We ran PBE+D3(BJ) on Mo2VReS8 [Pmm2, #25] (+3% isotropic strain within the (010) plane) and found that its unit-cell parameter a is 3.241 Å, its length of lattice vector b is 11.57 Å, its unit cell dimension c is 5.605 Å, its ρ is 5.415 g/cm^3, its mean nearest-neighbor separation is 2.385 Å and its minimum distance from S to its nearest neighbors is 2.362 Å. When Sn5SSeTe3 [I4mm, #107] (fixed Pb5SSeTe3 cell) is calculated with GGA-PBE (remark: doubtful: the gap is so narrow that the bands may be inverted), the effective mass of electrons is 0.38 m_0. We ran GGA-PBE on Ba2HgZnO4 [P2, #3] and found that its E_f is -1.7 eV per atom. We ran GGA-PBEsol on NaInI2O6 [Pc, #7] (+1.5% isotropic strain within the (001) plane) and found that its reciprocal of the direction-averaged inverse hole effective mass is 1.395 m_0, its energy relative to the unstrained structure is 1.664 meV/atom and its average in-plane stress (σxx + σyy)/2 (tensile > 0) is 0.953 GPa. We ran PBE+D3(BJ) on 2H-WSe2 [P63/mmc] (-3.6% uniaxial strain along [0001]) and found that its energy relative to the unstrained structure is 6.839 meV/atom and its uniaxial stress σ (positive in tension) is -3.282 GPa. When CuBiO2 [P3m1, #156] (at p = 4 GPa) is calculated with GW (G₀W₀@PBE), the computed minimum direct energy gap is 1.550 eV. We ran GGA-PBEsol on Li2VFeS4 [C2/m, #12] and found that its electronic DOS in a window of about ±0.2 eV centered on the Fermi energy is 0.688 states/eV per atom, its DOS spin polarization near EF is 1.52 % and its maximum atom-resolved spin moment is 1.056 μB. When NbWSe4 [P-6m2, #187] is calculated with PBE+D3(BJ), the E_f is -0.7 eV per atom. When MgCu2 Laves phase (at p = 15 GPa) is calculated with PBE+D3, the electronic DOS in a window of about ±0.2 eV centered on the Fermi energy is 0.406 states/eV per atom. When SnPtS4 [C2/m, #12] is calculated with GGA-PBE (remark: doubtful), the reciprocal of the direction-averaged inverse hole effective mass is 0.594 m_0. We ran LDA on Sc2In3GaN6 [Cm, #8] (-1.2% isotropic strain within the (001) plane) (remark: doubtful) and found that its reciprocal of the direction-averaged inverse hole effective mass is 0.850 m_0. We ran GGA-PBE on InVO3 [R32, #155] (remark: doubtful) and found that its maximum atom-resolved spin moment is 1.511 μB. We ran GLLB-SC on NbNO [I41md] (at 8 GPa) and found that its effective mass of electrons is 0.48 m_0. When CsRbI8 [Pc, #7] is calculated with GGA-PBE, the computed VBM–CBM gap is 1.8 eV. When 21R-SiC (-1.6% isotropic strain within the (0001) plane) is calculated with Tersoff (force field), the energy relative to the unstrained structure is 10.13 meV/atom and the average in-plane stress (σxx + σyy)/2 (tensile > 0) is -10.08 GPa. When MgCd2HgSe4 [Pmm2, #25] (under uniaxial strain of -3% in the [010] direction) is calculated with GGA-PBE, the unit-cell parameter a is 4.368 Å, the length of lattice vector b is 8.442 Å, the unit cell dimension c is 6.285 Å, the ρ is 5.485 g/cm^3, the mean nearest-neighbor separation is 2.633 Å and the minimum distance from Hg to its nearest neighbors is 2.699 Å. When Li2NiCuO4 [P2/m, #10] is calculated with GGA-PBEsol, the volume per atom is 9 Å^3/atom. We ran r²SCAN on Zr4AgCu [C2/m, #12] and found that its E_f is -0.1 eV per atom. When LiLa4CuO8 [Cmmm] is calculated with LDA, the unit-cell parameter a is 5.177 Å, the length of lattice vector b is 12.99 Å, the unit cell dimension c is 5.170 Å, the ρ is 7.200 g/cm^3, the mean nearest-neighbor separation is 2.107 Å and the minimum distance from Cu to its nearest neighbors is 1.794 Å. In the lab, LiLa4CuO8 (Cmmm) shows a = 5.251, b = 13.154, c = 5.252 Å (diffraction, on the paper's own axes). We ran GGA-PBE on GaInO3 [R3c, #161] (+3% isotropic strain within the (0001) plane) and found that its volume per atom is 12 Å^3/atom. As measured, unstrained GaInO3 (P63/mmc) has a volume of 11.42 Å³/atom (diffraction). We ran HSE06 on a sheet of NiO (on the lattice of SnO) and found that its magnetization M is 0.0 μB per atom. We ran GGA-PBEsol on C15 NbCr2 and found that its volume per atom is 14 Å^3/atom. Experiment gives it a volume of 14.13 Å³/atom (diffraction). When Li5Mg7Fe4 [R3m, #160] is calculated with GGA-PBE, the volume per atom is 17 Å^3/atom. When VMo3S6Se2 [Pm, #6] is calculated with vdW-DF-cx, the computed VBM–CBM gap is 0.0 eV. When GaAlB2N4 [P3m1, #156] is calculated with GGA-PBEsol, the computed minimum direct energy gap is 2.859 eV. When In3Ga2P5 [R3m, #160] (-4.5% isotropic strain within the (0001) plane) is calculated with GGA-PBEsol, the effective mass of electrons is 0.08 m_0. We ran GGA-PBE on MoWCo4 [F-43m] (remark: doubtful) and found that its magnetization M is 0.3 μB per atom. When Ag3NO4 [P-43n, #218] is calculated with GGA-PBE (remark: doubtful), the electronic DOS in a window of about ±0.4 eV centered on the Fermi energy is 0.063 states/eV per atom. We ran LDA on TiVO4 [Pmn21] and found that its maximum atom-resolved spin moment is 0.813 μB. We ran rVV10 on Sn4SSeTe2 [Pm, #6] and found that its lowest Γ-point phonon frequency excluding acoustic modes (imaginary reported as negative) is 21.85 1/cm. When Ag2CuAl [P-6m2, #187] (at p = 4 GPa) is calculated with r²SCAN+rVV10, the electronic DOS in a window of about ±0.2 eV centered on the Fermi energy is 0.196 states/eV per atom. We ran MACE-MPA-0 (machine-learned potential) on W2V2SeTe7 [P3m1, #156] (remark: doubtful: it includes the strain energy of another functional's geometry) and found that its E_f is -0.2 eV per atom.